Computed values

compound, symmetry, case, lab value, method, volume [Å³ per atom]
K2MgCl2I2, I4/mmm, at 1.5 GPa, -, PBEsol, 29.2
rock-salt YN, -, -, volume = 14.50 Å³/atom (diffraction), MS2, 14.5